Computed values

Formula  Symmetry  System  Theory  Remark  Result  measured
In5GaAsPSb4  Cm  +1% uniaxial strain along [100], other dimensions held  PET-MAD-S 1.6 (machine-learned potential)  -  lowest ω_opt(Γ) (< 0 if imaginary) 37.95 1/cm  -
TiZnGa  No. 187  -  LDA  -  lowest ω_opt(Γ) (< 0 if imaginary) 84.22 1/cm  -
TiTaSb  No. 139  +3.6% shear deformation between [001] and [110]  r2SCAN  -  lowest ω_opt(Γ) (< 0 if imaginary) 98.43 1/cm  -
Ga₂AlNAs₂  No. 8  -  r2SCAN  -  average nearest-neighbor distance at the 4-coordinate N site 2.029 Å  -
Mg₄GaNbO₈  No. 216  -  PBEsol  -  bulk modulus B0 154 GPa  -
AlPOTe₃  No. 1  -  MACE-MPA-0 (machine-learned potential)  -  G_Hill 8.69 GPa; Hill-averaged Young's modulus 22.56 GPa; highest Γ-point phonon frequency of the simulation cell 876.4 1/cm; VRH Poisson's ratio 0.298; polycrystalline P-wave velocity 2.664 km s⁻¹; polycrystalline transverse sound velocity 1.428 km s⁻¹  -
W2AlC  P63/mmc  -2.25% biaxial strain in the (10-10) plane  HSE06  -  cell volume per atom 12.8 Å³ per atom  -
WRu₂Ni  No. 123  -  AM05  -  lowest ω_opt(Γ) (< 0 if imaginary) 110.8 1/cm  -
CuAu-ordered CuInTe2  P-4m2  -  HSE06  -  computed band-gap energy 0.81 eV  CuInTe2 (I-42d): band gap 0.95 eV
Cd3HgS3Te  Cm  -  SOGGA11  -  E_f -0.46 eV per atom  -
Ag2Ga2TeSe3  C2  on the lattice of Ag2Al2TeSe3  rSCAN  -  computed band-gap energy 0.78 eV  -
Mg₂Si  No. 129  -  PBEsol  -  E_f -0.08 eV per atom  Mg2Si (Fm-3m): formation enthalpy -67 kJ/mol, or -0.23 eV/atom
Sr₂SCl₂  No. 166  -  LDA  -  E_f -2.75 eV per atom  -
Zr8AgAuIn2  C2/m  +1% biaxial strain in the (001) plane  PET-MAD-S 1.6 (machine-learned potential)  doubtful: it relaxed to a cell whose proportions differ from the given one's by over 8%  lowest ω_opt(Γ) (< 0 if imaginary) 55.87 1/cm  -
BeZn3Te4  I-42m  -2% biaxial strain in the (001) plane  r2SCAN  without LO-TO splitting  highest phonon wavenumber at q = 0 (without LO–TO splitting) 444 1/cm  -
Ge₃Si₂C  No. 156  biaxially strained by +1% in the (101̄0) plane, cell otherwise fixed  PBEsol  without LO-TO splitting  highest phonon wavenumber at q = 0 (without LO–TO splitting) 723 1/cm  -